First-principles data

cubic Cu3SbS4 (space group P-43m, no. 215), uniaxial [111] strain of +1.2% by PET-OMat-S (machine-learned potential) (remark: without LO-TO splitting) => maximum zone-center phonon frequency (no LO-TO splitting) 288 1/cm [measured: Cu3SbS4 (I-42m): highest zone-centre phonon = 344 cm⁻¹ (film, Raman)]
rhombohedral Ga5NAs4 (space group R3m, no. 160) by r2SCAN => D(E) averaged from about 0.2 eV below to about 0.2 eV above E_F 0.056 states/eV per atom
monoclinic Ca6Te2Se3 (space group C2/m, no. 12) by HSE06 => mean atomic volume 30.5 Å3/atom
gray As, uniaxial [11-20] strain of -1% by HSE06+D3(BJ) => lowest optical-branch frequency at the BZ center (negative for an imaginary mode) 192.0 1/cm